* monoclinic Zr18Ta18C27O (C2/m), no spin: r2SCAN formation enthalpy -0.9 eV atom⁻¹
* triclinic Sr12FeW8O36 (P-1), no spin: r2SCAN formation enthalpy -2.8 eV atom⁻¹
* orthorhombic MnIrO4 (Cmmm): r2SCAN formation enthalpy -1.4 eV atom⁻¹
* hexagonal Mo15S19 (P6_3/m): r2SCAN formation enthalpy -0.7 eV atom⁻¹
* orthorhombic Y2InGaGe (Pmc2_1): r2SCAN formation enthalpy -0.8 eV atom⁻¹
* monoclinic Hf8C2N3 (C2/m): r2SCAN formation enthalpy -1.2 eV atom⁻¹
* orthorhombic NiIr2 (Immm): BEEF-vdW formation enthalpy 0.0 eV atom⁻¹
* triclinic CuIn8(PF6)7F6 (P1): r2SCAN formation enthalpy -2.6 eV atom⁻¹
* tetragonal DyCu4Al8 (I4/mmm): r2SCAN formation enthalpy -0.3 eV atom⁻¹
* orthorhombic CeNi2Ga (Pmma): r2SCAN+rVV10 formation enthalpy -0.5 eV atom⁻¹
* orthorhombic Mg2ZnSeS2 (Cmc2_1): r2SCAN+rVV10 formation enthalpy -1.4 eV atom⁻¹
* tetragonal Ba2TaO4 (I4/mmm), no spin: r2SCAN formation enthalpy -3.1 eV atom⁻¹
* monoclinic Bi7CuSb24Se48 (Cm): r2SCAN+rVV10 formation enthalpy -0.3 eV atom⁻¹
* orthorhombic ZnInON (Pca2_1): r2SCAN+rVV10 formation enthalpy -0.9 eV atom⁻¹
* orthorhombic SrGaH5 (Pnma): r2SCAN formation enthalpy -0.3 eV atom⁻¹
* rhombohedral Sc3RhO6 (R-3): HSE06 formation enthalpy -3.0 eV atom⁻¹
* schmitterite (UTeO5) (Pbcm): HSE06+D3 formation enthalpy -2.3 eV atom⁻¹; vs observed: formation enthalpy -1605 kJ/mol (298.15 K, National Bureau of Standards evaluation of thermochemical measurements)
* TaVO5 (Pnma): HSE06 formation enthalpy -2.7 eV atom⁻¹
* tetradymite-type Bi2TeSe2: HSE06+D3 formation enthalpy -0.3 eV atom⁻¹; vs observed: formation enthalpy -128 kJ/mol
* hexagonal UCo4B (P6/mmm): r2SCAN formation enthalpy -0.2 eV atom⁻¹
* monoclinic Ca4DyO(BO3)3 (Cm): r2SCAN+rVV10 formation enthalpy -3.3 eV atom⁻¹
* tetragonal Pd6PbBi (P4/mmm): r2SCAN formation enthalpy -0.3 eV atom⁻¹
* tetragonal CuCdIn4 (P4/mcc): r2SCAN formation enthalpy 0.0 eV atom⁻¹
* monoclinic gallium vanadate (GaVO4) (P2/c): HSE06 formation enthalpy -2.1 eV atom⁻¹
* triclinic PbCuAsO4 (P-1): r2SCAN formation enthalpy -1.2 eV atom⁻¹
* tetragonal Y2SiS (I4_1/amd): r2SCAN formation enthalpy -1.6 eV atom⁻¹
* tetragonal In2GeSe (I-42d): r2SCANh formation enthalpy -0.4 eV atom⁻¹
* tetragonal CaZnSe2 (P-4m2): r2SCAN+rVV10 formation enthalpy -1.3 eV atom⁻¹
* HfZr31Ga16 (Fmm2): r2SCAN formation enthalpy -0.5 eV atom⁻¹
* ZrTaN (P4/nmm): r2SCAN formation enthalpy -1.3 eV atom⁻¹
* orthorhombic Ca3Rh2Bi3 (Cmcm): r2SCAN formation enthalpy -0.7 eV atom⁻¹
* tetragonal PdPt3 (I4/mmm): r2SCAN formation enthalpy 0.0 eV atom⁻¹